AgPdMg2 (P4/mmm), +3.6% biaxial strain in the (110) plane, other dimensions held by DFT-PBE (remark: without LO-TO splitting) => maximum zone-center phonon frequency (no LO-TO splitting) 240 cm⁻¹
Lu2MgO4 (I4/mmm), at 3 GPa by DFT (LDA) (remark: without LO-TO splitting) => maximum zone-center phonon frequency (no LO-TO splitting) 987 cm⁻¹
InGa2Al3N6 (P3m1) by DFT-PBE (remark: without LO-TO splitting) => maximum zone-center phonon frequency (no LO-TO splitting) 797 cm⁻¹
cubic strontium fluoride, +1% biaxial strain in the (110) plane by DFT (r2SCAN) (remark: without LO-TO splitting) => maximum zone-center phonon frequency (no LO-TO splitting) 290 cm⁻¹; vs measured: unstrained SrF2 (fluorite, Fm-3m): highest zone-centre phonon = 383 cm⁻¹ (300 K)
Zn3BeTe4 (P3m1), +5.4% shear strain between [1-100] and [0001] by DFT-PBEsol (remark: without LO-TO splitting) => maximum zone-center phonon frequency (no LO-TO splitting) 460 cm⁻¹
GeHf2O6 (C2) by DFT-PBE (remark: without LO-TO splitting) => maximum zone-center phonon frequency (no LO-TO splitting) 930 cm⁻¹
ordered SnSe0.5Te0.5 (R-3m), at 6 GPa by DFT-PBE (remark: without LO-TO splitting) => maximum zone-center phonon frequency (no LO-TO splitting) 141 cm⁻¹
MgPbSe2 (P3m1), on the lattice of PbCdSe2 by PET-MAD-S 1.6+D3(BJ) (machine-learned potential) (remark: without LO-TO splitting) => maximum zone-center phonon frequency (no LO-TO splitting) 265 cm⁻¹
AlW3 (Pm-3n) by EAM (force field) (remark: without LO-TO splitting) => maximum zone-center phonon frequency (no LO-TO splitting) 289 cm⁻¹
AlBNP (P-6m2) by rVV10 (remark: doubtful: it relaxed to a cell whose proportions differ from the given one's by over 8%; without LO-TO splitting) => maximum zone-center phonon frequency (no LO-TO splitting) 1003 cm⁻¹
hexagonal BaTiO3 (P63/mmc), -1% uniaxial strain along [1-100] by DFT-PBE (remark: without LO-TO splitting) => maximum zone-center phonon frequency (no LO-TO splitting) 747 cm⁻¹; vs measured: unstrained BaTiO3 (tetragonal perovskite, P4mm): highest zone-centre phonon = 520 cm⁻¹ (powder, 300 K, Raman spectroscopy)
calcium fluoride (Fm-3m), -2.4% biaxial strain in the (001) plane by DFT-PBEsol (remark: without LO-TO splitting) => maximum zone-center phonon frequency (no LO-TO splitting) 349 cm⁻¹; vs measured: unstrained CaF2 (fluorite, Fm-3m): highest zone-centre phonon = 323 cm⁻¹ (single crystal, 300 K, Raman spectroscopy)
Nb7Zr (P2/m) by ADP (force field) (remark: without LO-TO splitting) => maximum zone-center phonon frequency (no LO-TO splitting) 190 cm⁻¹
SrFe2HfO6 (R32) by SevenNet-0 (machine-learned potential) (remark: without LO-TO splitting) => maximum zone-center phonon frequency (no LO-TO splitting) 682 cm⁻¹
TaHf (P4/mmm) by DFT-PBE (remark: without LO-TO splitting) => maximum zone-center phonon frequency (no LO-TO splitting) 95 cm⁻¹
hexagonal germanium dioxide by MACE-MPA-0 (machine-learned potential) (remark: without LO-TO splitting) => maximum zone-center phonon frequency (no LO-TO splitting) 851 cm⁻¹; vs measured: highest zone-centre phonon = 960 cm⁻¹ (Raman)
lithium scandate (P-6m2) by MACE-MPA-0 (machine-learned potential) (remark: without LO-TO splitting) => maximum zone-center phonon frequency (no LO-TO splitting) 460 cm⁻¹
InGaP2 (P3m1) by DFT-PBEsol (remark: without LO-TO splitting) => maximum zone-center phonon frequency (no LO-TO splitting) 353 cm⁻¹; vs measured: InGaP2 (alloy, F-43m): highest zone-centre phonon = 372 cm⁻¹ (infrared transmission)
ordered Si0.5Ge0.5 (P-6m2), -1.5% biaxial strain in the (10-10) plane by DFT-PBEsol (remark: without LO-TO splitting) => maximum zone-center phonon frequency (no LO-TO splitting) 477 cm⁻¹; vs measured: Si0.5Ge0.5 (diamond-type random alloy, Fd-3m): highest zone-centre phonon = 490 cm⁻¹ (film, 300 K, Raman scattering)
ZrHfGe2O8 (Amm2) by MACE-MPA-0 (machine-learned potential) (remark: without LO-TO splitting) => maximum zone-center phonon frequency (no LO-TO splitting) 776 cm⁻¹
Mn2CdZnO4 (P4/mmm) by SevenNet-l3i5 (machine-learned potential) (remark: not the ground state; without LO-TO splitting) => maximum zone-center phonon frequency (no LO-TO splitting) 466 cm⁻¹
HfZrN2 (P4/mmm), +3% biaxial strain in the (001) plane, other dimensions held by DFT-PBEsol (remark: without LO-TO splitting) => maximum zone-center phonon frequency (no LO-TO splitting) 505 cm⁻¹
CaMgF4 (Cmmm) by SevenNet-l3i5 (machine-learned potential) (remark: without LO-TO splitting) => maximum zone-center phonon frequency (no LO-TO splitting) 468 cm⁻¹
SnCuAg2 (Fm-3m) by PET-OMat-S (machine-learned potential) (remark: without LO-TO splitting) => maximum zone-center phonon frequency (no LO-TO splitting) 134 cm⁻¹